| Formula | Space group | Case | Theory | Result | lab value |
|---|---|---|---|---|---|
| K5CuSb2 | R-3m | - | DFT-r2SCAN | mean atomic volume 35.8 Å³ per atom | - |
| Fe1 Li1 Ni2 O4 | #13 | transition: Curie | r2SCAN+U linear response, Monte Carlo | Curie temperature from linear-response exchange parameters 333 K | - |
| KGe3AsS5 | P1 | - | DFT-HSE06 | calculated VBM–CBM gap 2.31 eV | - |
| C1 Fe1 O3 | #15 | element: Fe | PBEsol+U+V (U and V by linear response) | band gap calculated with PBEsol+U+V 4.40 eV | - |
| Al2 As4 Cs2 Hf1 | #132 | - | r2SCAN+rVV10 | bulk modulus B0 33 GPa | - |
| PbFCl-type EuBrF | - | - | PBE0 | DFT-PBE0 energy gap Eg 3.92 eV | - |
| Be3Mn3S2O12 | Ia-3d | - | r2SCAN+U | net magnetic moment μ 0.00 μB/atom | - |
| Ba1 N3 Ni1 Np1 | #63 | - | DFT-r2SCAN | mean atomic volume 15.3 Å³ per atom | - |
| Be1 Co2 Ta3 | #227 | - | DFT-r2SCAN | mass density 13.53 g/cm³; E_hull (compound itself excluded from the hull) 94 meV per atom; cohesive energy of the solid 6.34 eV atom⁻¹; density of states at the Fermi level 0.60 per eV per atom | - |
| O5 Si1 Sr1 Zr1 | #15 | - | DFT-HSE06 | calculated VBM–CBM gap 6.13 eV | - |
| LaPS | P21/m | - | r2SCAN+rVV10 | net magnetic moment μ 0.00 μB/atom | - |
| Pt1 Tm1 Zn4 | #194 | - | DFT-r2SCAN | mass density 10.52 g/cm³; E_hull (compound itself excluded from the hull) 4 meV per atom; density of states at the Fermi level 0.41 per eV per atom | - |
| K1 Mn2 Sb1 Se1 | #107 | - | r2SCAN+rVV10 | net magnetic moment μ 0.00 μB/atom | - |
| As1 O2 | #15 | - | r2SCANh | mean atomic volume 10.3 Å³ per atom | As1 O2 (Pnma): volume = 13.63 Å³/atom (diffraction) |
| GdNi4Cd | F-43m | - | DFT-r2SCAN | net magnetic moment μ 1.04 μB/atom | - |
| akimotoite (MgSiO3) | #148 | - | AFQMC on cohesion (against r2SCAN) | change in cohesive energy on going from DFT to auxiliary-field QMC 0.00 eV atom⁻¹ | - |
| Mg1 Pt2 Zn1 | #139 | - | DFT-r2SCAN | mass density 13.52 g/cm³; cohesive energy of the solid 4.42 eV atom⁻¹; density of states at the Fermi level 0.22 per eV per atom | - |
| SrCO3 | P41212 | - | DFT-r2SCAN | mass density 3.80 g/cm³; E_hull (compound itself excluded from the hull) 62 meV per atom; cohesive energy of the solid 5.99 eV atom⁻¹ | SrCO3 (strontianite, Pnma): density = 3.7 g/cm³ (298 K) |
| Au1 Pd1 Pt1 | #51 | - | DFT-r2SCAN | mean atomic volume 15.9 Å³ per atom | - |
| B1 Ga1 Na2 O4 | #82 | - | DFT-r2SCAN | mass density 3.74 g/cm³; E_hull (compound itself excluded from the hull) 48 meV per atom; cohesive energy of the solid 5.02 eV atom⁻¹ | - |
| ThAsNSe2 | P21/m | - | DFT-r2SCAN | mean atomic volume 23.5 Å³ per atom | - |
| L21 Fe2CoGa | - | - | DFT-PBE | mean atomic volume 12.0 Å³ per atom | volume = 11.99 Å³/atom (diffraction) |
| BeHF | Aem2 | - | r2SCAN+rVV10 | net magnetic moment μ 0.00 μB/atom | - |
| Cd2 Ce1 F8 | #121 | - | DFT-r2SCAN | mean atomic volume 14.6 Å³ per atom | - |